Task: estimate the HSE06+D3(BJ) result for Al₃GaSe₈ (P1, #1).
Answer: computed electronic band gap 1.78 eV

Q: What does HSE06+D3 give for Sn₂SiS₂Se₄ (P3m1, #156)?
A: The mean atomic volume is 23.8 Å³/atom.

Task: estimate the HSE06 result for Rb₂GeF₂Cl₄ (I4/mmm, #139) (keeping the Cs₂GeF₂Cl₄ lattice).
Answer: computed electronic band gap 4.53 eV

Q: What does M05-2X give for orthorhombic cadmium diphosphide (ε_biax = +2.4% in the (001) plane)?
A: The computed Eg (direct) is 4.349 eV.
In the lab, unstrained CdP2 (P43212) shows a band gap of 2.06 eV (single crystal, 300 K).

Task: estimate the rev-vdW-DF2 result for In₃GaAl₂N₆ (P3m1, #156).
Answer: electron effective mass 0.09 m₀

Q: What does r2SCAN give for LiPbIrH₆ (F4̄3m, #216) (remark: without LO-TO splitting)?
A: The highest Γ-point phonon frequency is 2039 1/cm.

Task: estimate the PBEsol result for GaAl₃AsSb₃ (R3m, #160).
Answer: mean atomic volume 27.4 Å³/atom

Q: What does SevenNet-l3i5 (machine-learned potential) give for TaPd (P4/mmm)?
A: The K0 is 206 GPa.

Q: What does LDA give for ZnRh₂In (Fm3̄m, #225)?
A: The near-Fermi-level density of states (DOS, window half-width ≈ 0.2 eV) is 0.310 states/eV per atom and the Fermi velocity averaged over the Fermi surface is 6.874 10⁵ m/s.

Q: What does r2SCAN give for WC-type niobium mononitride (ε_biax = -3% in the (101̄0) plane) (remark: doubtful)?
A: The intrinsic resistivity at 300 K is 18.8 μΩ·cm.
When unstrained NbN (phase not stated) is measured, the resistivity is 78 μΩ cm.

Q: What does HSE06 give for Cs₂HgGeCl₆ (Fm3̄m, #225)?
A: The mean atomic volume is 30.2 Å³/atom.

Task: estimate the r2SCAN result for V4Mo (R-3m) (at 12 GPa).
Answer: near-Fermi-level density of states (DOS, window half-width ≈ 0.2 eV) 1.272 states/eV per atom

Q: What does PBEsol give for Fr₂MoOBr₅ (I4mm, #107)?
A: The hole effective mass (harmonic mean over directions) is 2.255 m₀, the G_Hill is 5.50 GPa, the VRH Young's modulus is 13.98 GPa, the C11 is 17.05 GPa, the C12 is 4.73 GPa and the C13 is 7.86 GPa.

Q: What does PET-OMAD-S (machine-learned potential) give for Y2InSn (Amm2)?
A: The min. optical phonon freq. at Γ (imag. as negative) is 65.28 1/cm.

Task: estimate the r2SCAN+SOC result for TaV2 (I4/mmm).
Answer: near-Fermi-level density of states (DOS, window half-width ≈ 0.2 eV) 1.389 states/eV per atom and Fermi velocity averaged over the Fermi surface 3.501 10⁵ m/s

Task: estimate the HISS+SOC result for Ga₆P₂AsSb₃ (P3m1, #156).
Answer: mean atomic volume 24.4 Å³/atom